Task: estimate the SCAN+rVV10 result for FeAsP in P2/m (on the lattice of RuAsP).
Answer: calculated min. direct gap 0.688 eV

Q: What does DFT-PBEsol give for Ga<sub>4</sub>CO<sub>4</sub> in No. 36?
A: The calculated min. direct gap is 2.745 eV.

Q: What does DFT-HSE06 give for CaPb2Te3 in Immm?
A: The calculated min. direct gap is 1.895 eV.

Q: What does revPBE0 give for Cs<sub>4</sub>Ag<sub>2</sub>PAs in No. 38 (+1.6% biaxial strain in the (100) plane)?
A: The calculated min. direct gap is 2.416 eV.

Q: What does DFT-HSE06 give for lead orthogermanate in No. 14?
A: The calculated min. direct gap is 3.924 eV.

Task: estimate the GW (G0W0 from HSE06) result for SeOI<sub>2</sub> in No. 11 (on the lattice of SOI2).
Answer: calculated min. direct gap 2.255 eV

Q: What does GW (G0W0 from r2SCAN) give for C<sub>8</sub>H<sub>4</sub>N<sub>2</sub> in No. 14 (at 1.5 GPa)?
A: The calculated min. direct gap is 5.429 eV.

Task: estimate the HSE06+D3(BJ) result for AuCuBi<sub>2</sub>O<sub>2</sub>S<sub>2</sub> in No. 115.
Answer: calculated min. direct gap 1.514 eV, hole effective mass (harmonic mean over directions) 0.466 m0 and median optical transition energy E<sub>med</sub> 5.129 eV

Q: What does AM05 give for SnSiO<sub>4</sub> in No. 149 (+3% biaxial strain in the (0001) plane)?
A: The calculated min. direct gap is 2.098 eV.

Task: estimate the DFT-r2SCAN result for CaNb<sub>2</sub>S<sub>6</sub> in No. 12 (-3% uniaxial strain along [100]).
Answer: calculated min. direct gap 1.293 eV

Task: estimate the DFT (LDA) result for boron monosulfide in No. 42.
Answer: calculated min. direct gap 2.998 eV

Task: estimate the HSE06+D3 result for C<sub>4</sub>H<sub>10</sub>N<sub>2</sub>O<sub>2</sub> in No. 62 (+1.6% biaxial strain in the (100) plane, other dimensions held).
Answer: calculated min. direct gap 6.120 eV, hole effective mass (harmonic mean over directions) 3.583 m0, strain energy 0.393 meV atom⁻¹ and ⟨σ<sub>∥</sub>⟩ (tension positive) 0.835 GPa

Task: estimate the DFT-HSE06 result for brannerite-type zinc metavanadate (+2% uniaxial strain along [001]).
Answer: calculated min. direct gap 3.777 eV and hole effective mass (harmonic mean over directions) 1.279 m0
When unstrained ZnV2O6 (C2/m) is measured, the smallest direct gap is 2.6 eV (powder, diffuse reflectance).

Task: estimate the DFT-HSE06 result for NaAgBaFeV2O8 in P3m1 (remark: doubtful: a missing or small moment may come from starting with too little spin, or none).
Answer: calculated min. direct gap 3.189 eV

Task: estimate the HSE06+D3 result for C<sub>5</sub>H<sub>13</sub>Cl<sub>3</sub>N<sub>2</sub>Cd in No. 4.
Answer: calculated min. direct gap 5.927 eV and hole effective mass (harmonic mean over directions) 3.170 m0

Q: What does HSEsol give for PbHgS<sub>2</sub> in No. 11?
A: The calculated min. direct gap is 1.356 eV and the hole effective mass (harmonic mean over directions) is 0.748 m0.